DFT results

[DFT-HSE06] AuAlClBr3, iodine-for-bromine substitution (I_Br) (site 2 of 3) in a sheet, 1 out of 18 (remark: doubtful): ionisation energy = 7.52 eV
[DFT-r2SCAN] HfTiSi (Pnma, no. 62): formation energy per atom = -0.75 eV per atom
[DFT-r2SCAN] ordered Rb2Al1.5In1.5 (Imm2, no. 44): formation energy per atom = -0.10 eV per atom
[DFT-PBEsol] BaRu2O6 (P-31m): elastic constant C44 = 32.43 GPa, νH = 0.345
[DFT-HSE06] Zr4NbN5 (R-3m, no. 166), neutral niobium-on-zirconium antisite (Nb_Zr) (site 1 of 2), 30-atom supercell, referenced to the pure elements (remark: doubtful: it includes the strain energy of another functional's geometry): formation energy E_f = 1.27 eV
[mBEEF] LiBaBi (11-20) (P63/mmc, no. 194), 5.0 Å thick layer (remark: doubtful: it includes the strain energy of another functional's geometry): surface energy σ = 0.50 J/m^2
[PET-OMAD-S (machine-learned potential)] ordered AlP0.5As0.5 (C2/m, no. 12), neutral arsenic vacancy (V_As), 32-atom supercell, referenced to the pure elements: formation energy E_f = 1.51 eV
[r²SCAN+rVV10] Ta3TiV2C6 (P3m1), Ge substituting for C (site 2 of 6), 1 in 24 (remark: doubtful: the cells may differ in a second way, such as a distortion that only some of them made, so their differences needn't come from the stated change): ΔE_sub = 4.26 eV
[HSE12] Ga3PAs2 (Cmc21): calculated direct band gap = 1.810 eV
[DFT-HSE06] thoreaulite (Ta2SnO6): volume per atom = 13.0 A^3/atom; vs experimental value: Ta2SnO6 (Cc): volume = 12.85 Å³/atom (diffraction)
[DFT-r2SCAN] FePt2Ni (I-4m2), (100) surface, 9.3 Å film: avg. NN distance rNN = 2.564 Å, height difference between the highest and lowest nuclei in the film = 7.500 Å, shortest nearest-neighbor distance = 2.499 Å
[PET-OMat-S (machine-learned potential)] V3Ni5 (Pbam, no. 55), neutral vanadium-on-nickel antisite (site 3 of 3), nickel-rich, 32 atoms/cell: formation energy E_f = 1.07 eV
[r²SCAN+D3(BJ)] TaWV2S8 (P-6m2, no. 187), neutral hydrogen interstitial defect (H_i), 36 atoms/cell: electronic DOS in a window of about ±0.4 eV centered on the Fermi energy = 0.282 states/eV per atom, electron spin polarization in an energy window around EF = -44.28 %, total spin magnetic moment of the cell = 6.681 μB, largest on-site spin moment = 0.971 μB
[DFT-PBEsol] MgTi4N5 (001) (Immm, no. 71), 14.9 Å thick layer: calculated bandgap = 0.00 eV
[DFT-r2SCAN] Ge (100) (P43212, no. 96), slab thickness 8.9 Å, H-passivated: ionisation energy = 5.14 eV
[AM05] NbW3CN3 (P-6m2, no. 187), tantalum-for-tungsten substitution (Ta_W), 1 out of 9: electronic DOS in a window of about ±0.4 eV centered on the Fermi energy = 0.322 states/eV per atom